[PBE] Ti2PbCaO5S (#38): volume per atom = 15 Å³/atom
[r²SCAN] Tl6TaNbSe8 (P-43m): theoretical energy band gap = 2.4 eV
[PBE+D3(BJ)] Bi2Te2S (R-3m) (remark: without LO-TO splitting): highest optical phonon frequency at Γ = 192 cm⁻¹
[r²SCAN] SrB6 (#221) (remark: doubtful: the gap is so narrow that the bands may be crossed or inverted): theoretical smallest direct gap = 0.034 eV; vs measured: band gap 1.0 eV (cubic hexaboride (CaB6 type), 20 K, ARPES)